In the lab, LaScO3 (Pnma) shows a volume of 13.31 Å³/atom (diffraction).
Q: What does r2SCAN meta-GGA give for LaScO$_{3}$ (No. 74)?
A: The volume is 13 Å³ per atom.